{"compound": "α-sodium azide", "method": "r2SCAN+rVV10", "bulk modulus [GPa]": 30, "measured": "bulk modulus = 17.56 GPa (equation of state)"}